Calculated properties

We ran HSE on Cd3Zn2STe4 [Cm] (-2.4% biaxial strain in the (010) plane) and found that its calculated band gap is 1.71 eV. We ran OFR2 on lanthanum carbide (La<sub>3</sub>C) [No. 166] (at the lattice parameters of Y<sub>3</sub>C) and found that its calculated band gap is 0.00 eV. When barium strontium oxide (Ba<sub>4</sub>SrO<sub>5</sub>) [No. 87] (applied [110]–[001] shear of +3.38%) is calculated with HSE, the calculated band gap is 3.49 eV. We ran vdW-DF2 on cadmium thallium fluoride (CdTlF<sub>6</sub>) [No. 148] and found that its calculated band gap is 0.00 eV. When indium tin gallium fluoride (InSnGaF<sub>6</sub>) [No. 143] is calculated with r2SCAN+rVV10 (remark: doubtful), the calculated band gap is 3.24 eV. We ran HSE on sodium indium rhodium chloride (Na<sub>2</sub>InRhCl<sub>6</sub>) [No. 146] and found that its calculated band gap is 2.78 eV. We ran HSE03+SOC on Pb<sub>4</sub>ZnS<sub>3</sub>Se<sub>2</sub> [No. 160] and found that its calculated band gap is 0.78 eV. When Rb2Ca2SbBi [P4mm] (+3% uniaxial strain along [100]) is calculated with HISS+SOC, the calculated band gap is 1.53 eV. When SnCSi [No. 44] (biaxially strained by -1.2% in the (001) plane) is calculated with HSE, the calculated band gap is 0.00 eV. When cadmium mercury selenide (CdHgSe<sub>2</sub>) [No. 156] ((4,4) superlattice) is calculated with optB88-vdW, the calculated band gap is 0.00 eV. When 2H-WS2 [P63/mmc] (+2% biaxial strain in the (0001) plane, other dimensions held) is calculated with vdW-DF3-opt1, the calculated band gap is 0.84 eV. As measured, unstrained WS2 (2H, P63/mmc) has a band gap of 1.4 eV (bulk, indirect). We ran SOGGA11 on copper palladium arsenide (CuPdAs) [No. 129] and found that its calculated band gap is 0.00 eV. When MgGa<sub>2</sub>SiN<sub>4</sub> [No. 25] is calculated with HISS, the calculated band gap is 3.81 eV. When alpha-PbO2-type TiO<sub>2</sub> is calculated with TASK, the calculated band gap is 3.48 eV. When TiO2 (Pbcn) is measured, the optical gap is 3.18 eV (nanostructure, roughly, taken as an indirect gap, at an unstated temperature, by EELS and diffuse reflectance, on a nanocrystalline powder). We ran RS-DDH on Zn2AsBr [I-42d] (in the Zn2PBr lattice) and found that its calculated band gap is 2.38 eV. When TeO<sub>2</sub> [No. 43] (applied [100]–[010] shear of +4.5%) is calculated with AM05, the calculated band gap is 3.12 eV. Measurements on unstrained TeO2 (P41212) find a band gap of 3.58 eV (powder, 295 K, diffuse reflectance). When TiSn<sub>3</sub>SSe<sub>7</sub> [No. 156] is calculated with HSE06+D3(BJ), the calculated band gap is 0.69 eV. When cubic perovskite CsMgCl<sub>3</sub> is calculated with B3PW91, the calculated band gap is 5.74 eV. As measured, CsMgCl3 (P63/mmc) has a band gap of 8.5 eV. When magnesium zinc nitride (Mg<sub>6</sub>Zn<sub>2</sub>N) [No. 225] is calculated with HISS, the calculated band gap is 0.00 eV. When palladium platinum hydride (PdPtH<sub>6</sub>) [No. 148] (biaxially strained by -0.8% in the (10-10) plane) is calculated with HSE, the calculated band gap is 0.00 eV. When Ti3Pd2Zn [P4mm] is calculated with PBEsol+SOC, the calculated band gap is 0.00 eV. When the Sr-Co-In compound SrCoIn<sub>2</sub> [No. 63] is calculated with HSE, the calculated band gap is 0.00 eV. We ran HISS on Co2NbSi2 [Fmmm] and found that its calculated band gap is 0.00 eV. We ran DD-PBE0 on silver thallium bismuth chloride (Ag<sub>2</sub>TlBiCl<sub>6</sub>) [No. 146] (biaxially strained by +2% in the (0001) plane) and found that its calculated band gap is 4.76 eV.